Task: estimate the r²SCAN result for vacancy-ordered double perovskite Cs2SnCl6 (Fm-3m).
Answer: a-axis lattice constant 10.46 Å, theoretical density 3.470 g cm⁻³, nearest-neighbor distance averaged over all atoms 2.731 Å, d_min(Cs–first shell) 3.700 Å and d_max from Cs to its first coordination shell 3.700 Å
When it is measured, a = 10.35 Å (K2PtCl6 type).

Q: What does GGA-PBE give for tetragonal NbSiAs (P4/nmm, tetragonal)?
A: The cell volume per atom is 16 Å³/atom.
In experiments on NbSiAs (P4/nmm), the volume is 16.04 Å³/atom (diffraction).

Task: estimate the r²SCAN result for cubic Cs₂LiBiCl₆ (Fm-3m, cubic).
Answer: theoretical density 3.884 g cm⁻³, nearest-neighbor distance averaged over all atoms 2.831 Å, a-axis lattice constant 10.59 Å and average nearest-neighbor distance at the 6-coordinate Li site 2.587 Å

Task: estimate the GGA-PBEsol result for NaCl-type LaP (external pressure of 4 GPa).
Answer: DOS within ~0.2 eV of E_F 0.147 states/eV per atom, Hill-averaged shear modulus G_H 49.14 GPa, Hill-averaged Young's modulus 125.4 GPa, elastic stiffness c11 218.7 GPa, elastic stiffness c12 30.31 GPa and elastic stiffness c44 30.79 GPa